| compound | symmetry | case | theory | result | measured |
|---|---|---|---|---|---|
| Cs2SnCl2At2 | I4/mmm | - | HSE06 hybrid DFT | calculated smallest direct gap 2.122 eV; reciprocal of the direction-averaged inverse hole effective mass 0.342 m0 | - |
| Zn₂ZrF₈ | C2/m, No. 12 | - | DFT-LDA | calculated smallest direct gap 4.835 eV | - |
| Cu₂InAlSe₄ | I-42m, No. 121 | (100) slab, 5.7 Å film | GGA-PBEsol | calculated smallest direct gap 0.963 eV | - |
| BaAgBiS₃ | P2₁/m, No. 11 | (001) slab, 8.8 Å film | GGA-PBEsol | calculated smallest direct gap 1.784 eV | - |
| InAs | P4₂/mnm, No. 136 | (001) slab, 4.3 Å film | HSEsol | calculated smallest direct gap 2.314 eV | bulk InAs (F-43m): band gap 0.36 eV |
| Al2O3 | Cmc21 | (100) surface, 9.7 Å film | r2SCAN meta-GGA | calculated smallest direct gap 2.970 eV | bulk Al2O3 (α (corundum), R-3c): band gap 9.0 eV (approximate value) |
| BaCaPb | P4/nmm, No. 129 | - | evGW0@r2SCAN | calculated smallest direct gap 0.911 eV | - |
| RbAgH₂Br₄ | I222, No. 23 | - | HISS | calculated smallest direct gap 4.910 eV | - |
| Rb₂PdSSe | Cmc2₁, No. 36 | - | HSE06 hybrid DFT | calculated smallest direct gap 2.523 eV | - |
| ScInS₂ | R-3m, No. 166 | (11-20) slab, 5.5 Å film | HSE06 hybrid DFT | calculated smallest direct gap 1.681 eV | - |
| CaHgO2 | P63/mmc | (11-20) surface, 8.9 Å film | HSE06 hybrid DFT | calculated smallest direct gap 3.696 eV | - |
| Bi2SbGaTe6 | Pm | sheet, 2 layers | HSEsol | calculated smallest direct gap 0.608 eV | - |
| HfPtS4 | C2/m | - | HSE06+D3(BJ) | calculated smallest direct gap 1.993 eV | - |
| MgHfO₃ | R-3, No. 148 | (10-11) slab, 4.4 Å film | WC | calculated smallest direct gap 4.352 eV | - |
| Rb₂NiSb₂ | - | (100) film, about 7 Å thick (on the ordered crystal's own axes), with P for the outermost Sb | HLE16 | calculated smallest direct gap 1.119 eV | - |
| LiCdInSe₃ | Cm, No. 8 | (010) slab, 4.2 Å film | r2SCAN meta-GGA | calculated smallest direct gap 2.617 eV | - |
| stannite Cu2HgGeS4 | I-42m | - | HSE06 hybrid DFT | calculated smallest direct gap 1.095 eV | Cu2HgGeS4 (high-temperature orthorhombic, Pmn21): band gap 1.6 eV |
| MgAgP | F-43m, No. 216 | (110) slab, 4.3 Å film | HSE06 hybrid DFT | calculated smallest direct gap 1.138 eV | - |
| Cs₂CaF₄ | I4/mmm, No. 139 | - | HSEsol | calculated smallest direct gap 8.097 eV | - |
| InGaAlP₃ | Cmc2₁, No. 36 | (110) slab, 11.6 Å film | GGA-PBEsol | calculated smallest direct gap 1.764 eV | - |
| CuC3NH4I | P-1 | - | PBEsol+D3 | calculated smallest direct gap 1.181 eV | - |
| Ge₃S₂I₂ | C2/m, No. 12 | sheet, 2 layers | HSE06 hybrid DFT | calculated smallest direct gap 1.552 eV | - |
| Ti₂Sn₃S₄Se₆ | Cm, No. 8 | sheet, 2 layers | HISS | calculated smallest direct gap 1.594 eV | - |
| Al₂B₄N₅P | R3, No. 146 | sheet, 2 layers | HSE12s | calculated smallest direct gap 2.079 eV | - |